crystal, symmetry, system, method, remark, result, measured
orthorhombic SiTe, Cmc21, "[001] axis strained by +1.5%, remaining dimensions unchanged", r2SCAN+rVV10, -, electron band mass 0.23 m₀, -
tetragonal Ti2ZnMgIr4, I4/mmm, -, PET-MAD-S 1.6 (machine-learned potential), -, cell volume per atom 14.3 A^3/atom, -
CaLaGdCu6, P-6m2, -, DFT-PBEsol, -, DOS within ~0.4 eV of EF 0.725 states/eV per atom; spin polarization around the Fermi energy -15.39 %; maximum site-projected spin moment 7.046 μ_B, -
hexagonal HfN, P-62m, +3% equibiaxial strain in (0001), AM05, -, cell volume per atom 13.1 A^3/atom, unstrained HfN (Fm-3m): volume 11.53 Å³/atom (diffraction)
tetragonal Co4Mn2SiGe, P4/mmm, -, DFT-PBEsol, -, cell volume per atom 11.0 A^3/atom, -
Hf2O, P-3m1, -, DFT-HSE06, -, cell volume per atom 15.1 A^3/atom, -
rhombohedral Hg2Mn2STe3, R3m, -, DFT-r2SCAN, not the ground state, DOS within ~0.2 eV of EF 0.060 states/eV per atom; spin polarization around the Fermi energy 52.19 %; maximum site-projected spin moment 4.411 μ_B, -
cubic quadruple perovskite Mn7LaO12, -, under 8 GPa, DFT-r2SCAN, -, a-axis lattice constant 7.373 Å; volumetric mass density 5.928 g/cm3; mean NN distance 1.967 Å; d_min(La–first shell) 2.625 Å; longest La–neighbour distance in the first coordination sphere 2.625 Å; dilatation ΔV/V -3.516 %, -
rhombohedral GaLuB2O6, R-3, +1.5% equibiaxial strain in (0001), DFT-r2SCAN, -, cell volume per atom 10.1 A^3/atom, -
tetragonal Pd2Ge, P4/nmm, +2.4% equibiaxial strain in (001), DFT-r2SCAN, -, a-axis lattice constant 3.899 Å; cell length c 6.292 Å; volumetric mass density 9.909 g/cm3; mean NN distance 2.439 Å; d_min(Pd–first shell) 2.394 Å; longest Pd–neighbour distance in the first coordination sphere 3.006 Å, "unstrained Pd2Ge (Fe2P type, P-62m): density 10.69 g/cm³ (X-ray density)"
orthorhombic MgLi2Cl2Br2, Cmmm, -, DFT-PBEsol, doubtful, orientationally averaged effective hole mass (harmonic average) 0.842 m₀, -
tetragonal Pt4Au3Si, P4/mmm, under 9 GPa, DFT-r2SCAN, -, volumetric mass density 19.15 g/cm3; mean NN distance 2.681 Å; mean first-shell distance at the Pt site 2.791 Å, -
TiS3, P21/m, +1.5% shear strain between [010] and [001], SCAN+rVV10, -, calculated energy gap 0.50 eV, "unstrained TiS3 (P21/m): band gap 0.9 eV (77 K, photocurrent spectroscopy)"
tetragonal CrMn7, I4/mmm, -, r2SCAN+rVV10, doubtful, DOS within ~0.2 eV of EF 0.836 states/eV per atom; spin polarization around the Fermi energy -45.66 %; maximum site-projected spin moment 4.030 μ_B, -
SrFeAlSe4, P4/nbm, at 3 GPa, WC, -, magnetic moment per atom 0.63 Bohr magnetons per atom, -
trigonal PtSn2Zr2Se10, P3m1, -, DFT (LDA), doubtful: it includes the strain energy of another functional's geometry, formation energy -0.74 eV per atom, -